Ti3Se4 (No. 12), +1.5% uniaxial strain along [001] by DFT-PBEsol => atomic volume 18.8 Å3/atom
Sr2PtZn (No. 160) by r2SCAN+SOC => N(E) within ~0.2 eV of E_F 0.538 states/eV per atom
CuGaTeS (No. 9) by DFT-HSE06 => shortest Cu–X distance (X in the first shell) 2.323 Å, longest Cu–neighbour distance in the first coordination sphere 2.612 Å
Ta3NbO10 (No. 1) by GW (G0W0@PBEsol) => calculated band gap 4.38 eV
PdPtSi2S6 (No. 8) by rev-vdW-DF2 => heat of formation -0.62 eV/atom
C6H2Br4 (No. 14), on the lattice of C6H2Cl4 by HSE06+D3(BJ) => calculated band gap 4.19 eV
LaTaN2O (No. 69), +1.5% biaxial strain in the (100) plane, other dimensions held by B3PW91 => calculated direct gap E_g,dir 1.994 eV; vs measured: unstrained LaTaN2O (alloy, Imma): band gap = 2.0 eV (optical measurement)
Ca3Fe2PbO9 (No. 164), on the lattice of Ba3Fe2PbO9 by DFT-PBEsol => N(E) within ~0.4 eV of E_F 0.275 states/eV per atom, spin polarisation of the electronic states near the Fermi level -32.95 %, maximum spin magnetic moment on a single atom 2.463 μB